DFT results

| formula | symmetry | case | measured | theory | mean atomic volume [Å³ per atom] |
|---|---|---|---|---|---|
| monoclinic YLuTa2O8 | No. 3 | P = 4.5 GPa | - | DFT (PBEsol) | 11.5 |
| monoclinic Sn2Si3C4Ge | No. 8 | +3% isotropic strain within the (001) plane | - | DFT (r2SCAN) | 15.2 |
| PtRu2Ni | P-6m2 | - | - | PET-OMat-S (machine-learned potential) | 13.6 |
| hexagonal NaLiSe2 | No. 194 | - | - | DFT (PBEsol) | 21.5 |
| trigonal Mg2CdZnO4 | No. 156 | P3m1 ordered phase, 20% dissimilar pairs | - | MACE-MPA-0 (machine-learned potential) | 13.3 |
| tetragonal La2AlRuO6 | No. 123 | - | - | PET-MAD-S 1.6 (machine-learned potential) | 11.6 |
| trigonal Hf2WMo3N6 | No. 156 | P = 4.5 GPa | - | MACE-MPA-0 (machine-learned potential) | 10.6 |
| orthorhombic Ag3Hg3Sn2 | No. 25 | - | - | DFT (PBE) | 23.2 |
| quartz-type GeO2 | - | - | volume 13.53 Å³/atom (diffraction) | DFT (PBE) | 14.4 |
| GeSiC2 | P-4m2 | - | - | DFT (LDA) | 11.0 |
| cubic Sr | No. 225 | - | volume 56.32 Å³/atom (diffraction) | DFT (PBE) | 54.8 |
| LaMn2Li3 | P6/mmm | - | - | PET-OMat-S (machine-learned potential) | 20.0 |
| cubic ZrSi | No. 225 | - | ZrSi (Cmcm): volume 17.49 Å³/atom (diffraction) | rVV10 | 20.0 |
| orthorhombic Hf2ZrGeO8 | No. 65 | - | - | PET-OMat-S (machine-learned potential) | 12.0 |
| rhombohedral Si7C3 | No. 160 | - | - | BLYP | 14.8 |
| 14H-SiC | No. 156 | +0.8% axial strain in the [1-100] direction | unstrained SiC (P3m1): volume 10.35 Å³/atom (diffraction) | DFT (r2SCAN) | 10.4 |